First-principles data

crystal & space group & functional & calculated band gap [eV] & measured \\
\hline
wolframite-type MgWO4 & P2/c & HISS & 5.7 & band gap 4.06 eV (wolframite, monoclinic) \\
tetragonal GdAsO4 & I41/amd & HISS & 7.0 & - \\
trigonal GaInSeS & P3m1 & r²SCANh & 1.7 & - \\
hexagonal barium copper antimonide (BaCuSb) & P63/mmc & WC & 0.0 & - \\